Simulation summary

We ran DFT-PBE on an ultrathin sheet of In4SSeTe2 and found that its formation energy is -0.42 eV per atom.
When AsIn3P2 (I-4m2) is calculated with AM05 (remark: doubtful: it includes the strain energy of another functional's geometry), the formation energy is -0.20 eV per atom.
When TiMo3N2 (Imm2) is calculated with PET-MAD-S 1.6 (machine-learned potential), the formation energy is -0.66 eV per atom.
We ran DFT-PBEsol on HfO4Zr (P21/m) and found that its formation energy is -3.73 eV per atom.
When Al2InN3 (Cm) is calculated with PET-OMat-S+D3(BJ) (machine-learned potential), the formation energy is -0.98 eV per atom.
When rock-salt ScSb (Fm-3m) is calculated with DFT-PBE, the formation energy is -0.95 eV per atom. Measurements on ScSb (Fm-3m) find a formation enthalpy of -224 kJ/mol (298 K, direct synthesis calorimetry).
We ran DFT (LDA) on AlIn2PSb2 (P3m1) (remark: doubtful: it includes the strain energy of another functional's geometry) and found that its formation energy is -0.11 eV per atom.
We ran DFT-PBE on MoTaW3Y (R3m) and found that its formation energy is 0.10 eV per atom.
We ran PET-OMAD-S (machine-learned potential) on AlSi3Ti2 (Amm2) and found that its formation energy is -0.64 eV per atom.
When Ge2Sb2Se5 (Cm) is calculated with PET-MAD-S 1.6 (machine-learned potential), the formation energy is -0.19 eV per atom.
We ran DFT-PBEsol on Ge2N4O2SiTi (P1) and found that its formation energy is -1.22 eV per atom.
We ran MACE-MPA-0 (machine-learned potential) on Fe2Co6PdPtNi6 (I4mm) and found that its formation energy is -0.01 eV per atom.
We ran vdW-DF2 on GeSb2Te4 (R3m) (remark: doubtful: it includes the strain energy of another functional's geometry) and found that its formation energy is 0.00 eV per atom. As measured, GeSb2Te4 (phase not stated) has a formation enthalpy of -92 kJ/mol, or -0.136 eV/atom.
When an ultrathin sheet of MoSeTe is calculated with DFT-r2SCAN (remark: doubtful: it includes the strain energy of another functional's geometry), the formation energy is -0.49 eV per atom.
We ran DFT (LDA) on AlAs8Ga6In (Pm) and found that its formation energy is -0.33 eV per atom.
When AgGe2Na3S6 (P1) is calculated with DFT-PBE, the formation energy is -0.68 eV per atom.